* BaNiZnCl6 [P312]: r²SCAN+rVV10 largest spin moment on one atom 1.597 μB
* orthorhombic TaMoAs2 [Imm2], biaxial ε∥ = +2%, (100) plane: r2SCAN lattice constant a 3.323 Å, lattice constant b 3.497 Å, lattice constant c 11.81 Å, density 10.32 g/cm³, mean distance to the nearest neighbour 2.595 Å, shortest distance from As to its first shell of neighbours 2.580 Å
* monoclinic BaSr5Ni2O8 [C2]: PET-OMat-S (machine-learned potential) bulk modulus 81 GPa
* Li2O [Pnma]: PET-OMat-S (machine-learned potential) volume 8 Å³/atom [measured: Li2O (Fm-3m): volume 8.23 Å³/atom (diffraction)]